Compound & Symmetry & Method & Result & observed \\
\hline
Sc8O & P-3m1 & DFT-r2SCAN & α$_V$/3 at 300 K (r2SCAN, full QHA) 11.6 ppm/°C; degree of cancellation of the positive thermal expansivity contribution by negative-γ phonon modes at T = 300 K (r2SCAN meta-GGA) 0.00 % & - \\
CuAl2-type Ta2Ni & I4/mcm & DFT-r2SCAN & α$_V$/3 at 300 K (r2SCAN, full QHA) 6.4 ppm/°C; degree of cancellation of the positive thermal expansivity contribution by negative-γ phonon modes at T = 300 K (r2SCAN meta-GGA) 0.00 %; thermal mismatch stress per kelvin on silicon (r2SCAN thermal expansion) 1.36 MPa/K & - \\
S5 Sc2 Zr1 & C2/m & DFT-r2SCAN & α$_V$/3 at 300 K (r2SCAN, full QHA) 10.9 ppm/°C; degree of cancellation of the positive thermal expansivity contribution by negative-γ phonon modes at T = 300 K (r2SCAN meta-GGA) 0.00 % & - \\
Li1 Ni3 & Imm2 & DFT-r2SCAN & α$_V$/3 at 300 K (r2SCAN, full QHA) 14.2 ppm/°C; degree of cancellation of the positive thermal expansivity contribution by negative-γ phonon modes at T = 300 K (r2SCAN meta-GGA) 0.00 %; Eα² at 300 K (Young's modulus E, mean linear CTE α from r2SCAN) 29.9 J/(m³ K²) & - \\
Ag4 Zn1 & I4/m & DFT-r2SCAN & α$_V$/3 at 300 K (r2SCAN, full QHA) 26.2 ppm/°C; degree of cancellation of the positive thermal expansivity contribution by negative-γ phonon modes at T = 300 K (r2SCAN meta-GGA) 0.00 %; mean linear CTE mismatch with 21 × 10⁻⁶/K at 300 K (r2SCAN) 0.6 ppm/°C & - \\
Hf2 O3 Zr1 & P$\bar{6}$2m & DFT-r2SCAN & α$_V$/3 at 300 K (r2SCAN, full QHA) 6.9 ppm/°C; degree of cancellation of the positive thermal expansivity contribution by negative-γ phonon modes at T = 300 K (r2SCAN meta-GGA) 0.00 %; minimum principal CTE α$_{min}$ at 300 K (r2SCAN) 5.3 ppm/°C; maximum directional CTE α$_{max}$ (r2SCAN, 300 K) 9.5 ppm/°C & - \\
C2 Co1 Pa1 & P4/nmm & DFT-r2SCAN & α$_V$/3 at 300 K (r2SCAN, full QHA) 7.6 ppm/°C; degree of cancellation of the positive thermal expansivity contribution by negative-γ phonon modes at T = 300 K (r2SCAN meta-GGA) 0.00 % & - \\
C1 Rh2 Ta4 & Fd$\bar{3}$m & DFT-r2SCAN & α$_V$/3 at 300 K (r2SCAN, full QHA) 7.1 ppm/°C; degree of cancellation of the positive thermal expansivity contribution by negative-γ phonon modes at T = 300 K (r2SCAN meta-GGA) 0.00 %; thermal mismatch stress per kelvin on silicon (r2SCAN thermal expansion) 1.61 MPa/K & - \\
hafnium(IV) silicate (HfSiO$_4$) & I4$_1$/amd & DFT-r2SCAN & α$_V$/3 at 300 K (r2SCAN, full QHA) 2.8 ppm/°C; degree of cancellation of the positive thermal expansivity contribution by negative-γ phonon modes at T = 300 K (r2SCAN meta-GGA) 15 % & linear thermal expansion coefficient = 2.77 10⁻⁶/K (polycrystal, 298 K, high-temperature XRD) \\
Mg3 O11 Ta6 & P$\bar{3}$m1 & DFT-r2SCAN & α$_V$/3 at 300 K (r2SCAN, full QHA) 5.4 ppm/°C; degree of cancellation of the positive thermal expansivity contribution by negative-γ phonon modes at T = 300 K (r2SCAN meta-GGA) 1 %; phonon thermal conductivity divided by linear expansion coefficient at 300 K from r2SCAN 3.22 MW/m & - \\
Co1 Cu1 Ti2 & Fm$\bar{3}$m & DFT-r2SCAN & α$_V$/3 at 300 K (r2SCAN, full QHA) 9.0 ppm/°C; degree of cancellation of the positive thermal expansivity contribution by negative-γ phonon modes at T = 300 K (r2SCAN meta-GGA) 0.00 %; r2SCAN-estimated thermal pressure coefficient αK_T at high temperature 3.95 MPa/K & - \\
beta-tantalum oxide nitride & - & DFT-r2SCAN & α$_V$/3 at 300 K (r2SCAN, full QHA) 4.6 ppm/°C; degree of cancellation of the positive thermal expansivity contribution by negative-γ phonon modes at T = 300 K (r2SCAN meta-GGA) 0.00 %; phonon thermal conductivity divided by linear expansion coefficient at 300 K from r2SCAN 5.41 MW/m & - \\
Fe24 Zr5 & I$\bar{4}$3m & DFT-r2SCAN & α$_V$/3 at 300 K (r2SCAN, full QHA) 9.2 ppm/°C; degree of cancellation of the positive thermal expansivity contribution by negative-γ phonon modes at T = 300 K (r2SCAN meta-GGA) 0.00 % & - \\
Be1 O12 W6 & R3 & DFT-r2SCAN & α$_V$/3 at 300 K (r2SCAN, full QHA) 3.7 ppm/°C; degree of cancellation of the positive thermal expansivity contribution by negative-γ phonon modes at T = 300 K (r2SCAN meta-GGA) 3 % & - \\
SiOS & I-43m & DFT-r2SCAN & α$_V$/3 at 300 K (r2SCAN, full QHA) 6.4 ppm/°C; degree of cancellation of the positive thermal expansivity contribution by negative-γ phonon modes at T = 300 K (r2SCAN meta-GGA) 16 % & - \\
Cu2 Hf1 Mg1 O4 & P2/m & DFT-r2SCAN & α$_V$/3 at 300 K (r2SCAN, full QHA) 4.0 ppm/°C; degree of cancellation of the positive thermal expansivity contribution by negative-γ phonon modes at T = 300 K (r2SCAN meta-GGA) 40 % & - \\
2H-LiTaSe$_2$ & P6$_3$/mmc & r2SCAN+rVV10 & α$_V$/3 at 300 K (r2SCAN, full QHA) 14.1 ppm/°C; degree of cancellation of the positive thermal expansivity contribution by negative-γ phonon modes at T = 300 K (r2SCAN meta-GGA) 0.00 %; minimum principal CTE α$_{min}$ at 300 K (r2SCAN) 8.2 ppm/°C; maximum directional CTE α$_{max}$ (r2SCAN, 300 K) 22.8 ppm/°C & - \\
Ge1 Os12 Si11 & P3 & DFT-r2SCAN & α$_V$/3 at 300 K (r2SCAN, full QHA) 4.4 ppm/°C; degree of cancellation of the positive thermal expansivity contribution by negative-γ phonon modes at T = 300 K (r2SCAN meta-GGA) 0.00 % & - \\
Ag2 F4 Li3 & P$\bar{3}$m1 & DFT-r2SCAN & α$_V$/3 at 300 K (r2SCAN, full QHA) 39.4 ppm/°C; degree of cancellation of the positive thermal expansivity contribution by negative-γ phonon modes at T = 300 K (r2SCAN meta-GGA) 0.00 %; Eα² at 300 K (Young's modulus E, mean linear CTE α from r2SCAN) 87.2 J/(m³ K²) & - \\
zircon-type yttrium orthoarsenate & I4$_1$/amd & DFT-r2SCAN & α$_V$/3 at 300 K (r2SCAN, full QHA) 3.9 ppm/°C; degree of cancellation of the positive thermal expansivity contribution by negative-γ phonon modes at T = 300 K (r2SCAN meta-GGA) 17 %; phonon thermal conductivity divided by linear expansion coefficient at 300 K from r2SCAN 3.53 MW/m & - \\
Al6 Ga6 Li1 Tb4 & Im$\bar{3}$m & DFT-r2SCAN & α$_V$/3 at 300 K (r2SCAN, full QHA) 16.4 ppm/°C; degree of cancellation of the positive thermal expansivity contribution by negative-γ phonon modes at T = 300 K (r2SCAN meta-GGA) 0.00 %; r2SCAN thermal pressure coefficient in the high-temperature limit 3.45 MPa/K & - \\
gallium antimonate (GaSbO$_4$) & Cmmm & DFT-r2SCAN & α$_V$/3 at 300 K (r2SCAN, full QHA) 5.4 ppm/°C; degree of cancellation of the positive thermal expansivity contribution by negative-γ phonon modes at T = 300 K (r2SCAN meta-GGA) 1 %; phonon thermal conductivity divided by linear expansion coefficient at 300 K from r2SCAN 6.24 MW/m & - \\
AlSbO4 & I41md & DFT-r2SCAN & α$_V$/3 at 300 K (r2SCAN, full QHA) 4.7 ppm/°C; degree of cancellation of the positive thermal expansivity contribution by negative-γ phonon modes at T = 300 K (r2SCAN meta-GGA) 1 %; phonon thermal conductivity divided by linear expansion coefficient at 300 K from r2SCAN 6.19 MW/m & - \\
Bi4 K2 Na9 Rb1 & P4/mmm & r2SCAN+rVV10 & α$_V$/3 at 300 K (r2SCAN, full QHA) 59.3 ppm/°C; degree of cancellation of the positive thermal expansivity contribution by negative-γ phonon modes at T = 300 K (r2SCAN meta-GGA) 0.00 %; isentropic pressure derivative of temperature (∂T/∂p)_S at 300 K (vdW-corrected r2SCAN) 26.8 K/GPa & - \\
Ge1 Si2 & R$\bar{3}$m & DFT-r2SCAN & α$_V$/3 at 300 K (r2SCAN, full QHA) 4.1 ppm/°C; degree of cancellation of the positive thermal expansivity contribution by negative-γ phonon modes at T = 300 K (r2SCAN meta-GGA) 13 %; minimum principal CTE α$_{min}$ at 300 K (r2SCAN) 3.9 ppm/°C; maximum directional CTE α$_{max}$ (r2SCAN, 300 K) 4.1 ppm/°C; axial CTE anisotropy Δα (max − min) at T = 300 K, r2SCAN 0.2 ppm/°C & - \\
hexagonal moly disilicide & - & DFT-r2SCAN & α$_V$/3 at 300 K (r2SCAN, full QHA) 7.4 ppm/°C; degree of cancellation of the positive thermal expansivity contribution by negative-γ phonon modes at T = 300 K (r2SCAN meta-GGA) 0.00 % & MoSi2 (I4/mmm): linear thermal expansion coefficient = 8.25 10⁻⁶/K (293 to 1343 K) \\
LaAlTeO6 & P-6c2 & DFT-r2SCAN & α$_V$/3 at 300 K (r2SCAN, full QHA) 4.6 ppm/°C; degree of cancellation of the positive thermal expansivity contribution by negative-γ phonon modes at T = 300 K (r2SCAN meta-GGA) 2 %; phonon thermal conductivity divided by linear expansion coefficient at 300 K from r2SCAN 2.58 MW/m & - \\
Mn3 Si4 Tc1 & R3 & DFT-r2SCAN & α$_V$/3 at 300 K (r2SCAN, full QHA) 8.8 ppm/°C; degree of cancellation of the positive thermal expansivity contribution by negative-γ phonon modes at T = 300 K (r2SCAN meta-GGA) 0.00 % & - \\
Cu3Ga & P63/mmc & DFT-r2SCAN & α$_V$/3 at 300 K (r2SCAN, full QHA) 18.9 ppm/°C; degree of cancellation of the positive thermal expansivity contribution by negative-γ phonon modes at T = 300 K (r2SCAN meta-GGA) 0.00 %; Eα² at 300 K (Young's modulus E, mean linear CTE α from r2SCAN) 39.1 J/(m³ K²) & - \\
orthorhombic lead pyroantimonate & Ima2 & DFT-r2SCAN & α$_V$/3 at 300 K (r2SCAN, full QHA) 4.3 ppm/°C; degree of cancellation of the positive thermal expansivity contribution by negative-γ phonon modes at T = 300 K (r2SCAN meta-GGA) 10 % & - \\
Cd1 Mn4 S5 & I4/m & DFT-r2SCAN & α$_V$/3 at 300 K (r2SCAN, full QHA) 18.5 ppm/°C; degree of cancellation of the positive thermal expansivity contribution by negative-γ phonon modes at T = 300 K (r2SCAN meta-GGA) 0.00 %; mean linear CTE mismatch with 17 × 10⁻⁶/K at 300 K (r2SCAN) 0.2 ppm/°C & - \\
Ba3 Ga1 N3 & P6$_3$/m & DFT-r2SCAN & α$_V$/3 at 300 K (r2SCAN, full QHA) 13.5 ppm/°C; degree of cancellation of the positive thermal expansivity contribution by negative-γ phonon modes at T = 300 K (r2SCAN meta-GGA) 2 %; minimum principal CTE α$_{min}$ at 300 K (r2SCAN) 10.5 ppm/°C; maximum directional CTE α$_{max}$ (r2SCAN, 300 K) 16.0 ppm/°C & - \\